Simulation summary

CN2V6 (space group P312, no. 149) was studied in PBEsol, where its bulk modulus B0 equals 283 GPa.

N4Sc2SnZn (space group I-4, no. 82) was studied in r²SCAN, where its average volume per atom equals 14.0 Å³ per atom.

Within PBEsol, Au2Si5Sr2Zn (space group Amm2, no. 38) (+1% [100] uniaxial strain) is found to have an average volume per atom of 19.3 Å³ per atom.

AcHgO6I (space group P312) (+2% biaxial strain in the (10-10) plane) was studied in PBEsol, where its ΔE vs. the undeformed cell equals 4.275 meV per atom and its half-trace of the in-plane stress tensor (compression negative) equals 2.199 GPa.

Within GAM, Co2Hf2MoTa (space group Fmm2, no. 42) is found to have an enthalpy of formation of -0.05 eV per atom.

AgGa3 (space group P4/mmm, no. 123) was studied in TM, where its average volume per atom equals 16.9 Å³ per atom.

BiCdP (space group I2_12_12_1, no. 24) was studied in HSE06, where its calculated energy gap equals 0.00 eV.

Within r²SCAN, CaGeMg (space group F-43m, no. 216) is found to have an enthalpy of formation of -0.58 eV per atom.

Within PBEsol, bismuth oxyselenide (space group I4/mmm, no. 139) is found to have a GH of 34.44 GPa, an isotropic Young's modulus in the Voigt–Reuss–Hill (VRH) scheme of 91.35 GPa, a single-crystal elastic constant C11 of 164.9 GPa, a single-crystal elastic constant C12 of 78.50 GPa and a single-crystal elastic constant C13 of 47.81 GPa. In the lab, it shows a Young's modulus of 59.9 GPa.

C3Y4 (space group I-43d, no. 220) was studied in SevenNet-l3i5 (machine-learned potential), where its enthalpy of formation equals -0.28 eV per atom.

As2In5PSb2 (space group Imm2, no. 44) was studied in PBEsol, where its elastic Debye temperature θD equals 225.6 K.

Within MVS, TiO2 (space group Pna21) is found to have a calculated energy gap of 3.99 eV. In the lab, TiO2 (phase not stated) shows a band gap of 3.0 eV (bulk).

Within BLYP, HgMg3S2Se2 (space group Pmm2) (remark: doubtful: it includes the strain energy of another functional's geometry) is found to have an enthalpy of formation of -1.13 eV per atom.

Within rev-vdW-DF2, HSi (space group R-3m, no. 166) is found to have a calculated lowest direct bandgap of 2.244 eV.

Within PBEsol, Cl5F3Ni2 (space group Cm, no. 8) (remark: not the ground state) is found to have a theoretical density of 2.767 g/cm3, a mean NN distance of 1.988 Å, a lattice parameter a of 10.54 Å, a b-axis lattice constant of 7.512 Å, a c-axis lattice parameter of 7.444 Å and an angle β between the conventional lattice vectors a and c of 134.3 deg.

CaPtAs (space group P-6m2) was studied in BLYP (remark: doubtful), where its mean Fermi velocity ⟨vF⟩ equals 5.950 10⁵ m/s.

tribarium silicate (space group P-43m, no. 215) was studied in r²SCAN, where its average volume per atom equals 18.4 Å³ per atom. In the lab, Ba3SiO5 (I4/mcm) shows a volume of 16.62 Å³/atom (diffraction).

AuBiTe2 (space group R-3m, no. 166) was studied in PET-MAD-S 1.6 (machine-learned potential), where its minimum optical phonon frequency ω_min at the Γ point (imaginary modes negative) equals 52.86 cm^-1.

Mg5SSe4 (space group I4/mmm, no. 139) was studied in PBEsol, where its enthalpy of formation equals -1.30 eV per atom.

Ag2Ga2Se3Te (space group C2, no. 5) was studied in PBEsol, where its average volume per atom equals 25.6 Å³ per atom.

AgGaSe4Si (space group I-4, no. 82) was studied in WC, where its enthalpy of formation equals -0.43 eV per atom.

H4S2SeTeY4 (space group C2/m, no. 12) was studied in PET-OMAD-S (machine-learned potential), where its bulk modulus B0 equals 87 GPa.

AlRh2Ta (space group P4/mmm, no. 123) was studied in PET-OMAD-S (machine-learned potential), where its GH equals 102.6 GPa, its isotropic Young's modulus in the Voigt–Reuss–Hill (VRH) scheme equals 265.5 GPa, its single-crystal elastic constant C11 equals 365.5 GPa, its single-crystal elastic constant C12 equals 119.9 GPa, its single-crystal elastic constant C13 equals 159.8 GPa and its single-crystal elastic constant C33 equals 319.6 GPa.

Within PBEsol, KLaSeTe (space group R3m) is found to have an electron effective mass of 0.58 m_e.

As2SiSr (space group I-42d, no. 122) was studied in PBEsol, where its minimum optical phonon frequency ω_min at the Γ point (imaginary modes negative) equals 68.25 cm^-1.

Within rVV10, CH4 (space group I-43m) (at 2 GPa) (remark: doubtful: two programs disagree under rVV10) is found to have an average volume per atom of 7.2 Å³ per atom.

AlScIrPt (space group F-43m) was studied in HSE06, where its enthalpy of formation equals -1.16 eV per atom.

Within r²SCAN, B6Nb2W (space group R-3m, no. 166) is found to have a theoretical density of 8.846 g/cm3, a mean NN distance of 1.967 Å, a lattice parameter a of 5.320 Å, a c-axis lattice parameter of 9.982 Å, an average distance from Nb to its 12 nearest neighbors of 2.435 Å and an average distance from W to its 12 nearest neighbors of 2.427 Å.

PSbSnSr2 (space group P2_1/m, no. 11) was studied in HISS, where its calculated lowest direct bandgap equals 1.402 eV.

GaIn3Pd6Tl2 (space group Cmmm, no. 65) was studied in SOGGA11, where its electronic density of states near the Fermi level (within about 0.4 eV) equals 0.366 states/eV per atom.

Within PET-OMAD-S (machine-learned potential), CuHfInNi (space group F-43m, no. 216) is found to have an aggregate compressional wave velocity VP of 4.340 km s⁻¹, a S-wave velocity of the polycrystalline material of 2.203 km s⁻¹ and an elastic Debye temperature θD of 296.2 K.

Within r2SCAN+D3(BJ), gold(II) fluoride (space group Cmce, no. 64) (+2% [001] uniaxial strain) (remark: without LO-TO splitting) is found to have a top zone-centre optical mode of 492 cm^-1.